{"compound": "Mn2Ga5", "space_group": "P4/mbm", "method": "r²SCAN", "remark": "the magnetic order is undecided", "magnetization M [μ_B/atom]": 0.73, "measured": "saturation moment per atom = 0.3871 μB (magnetisation measurement)"}
{"compound": "Al3MoO6", "space_group": "Pna2_1", "method": "r2SCAN+U", "magnetization M [μ_B/atom]": 0.00}